- Bi₂Ga₄O₉ [Pbam]: r2SCAN volume 13.0 Å³ per atom; vs experimental value: volume = 13.00 Å³/atom (diffraction)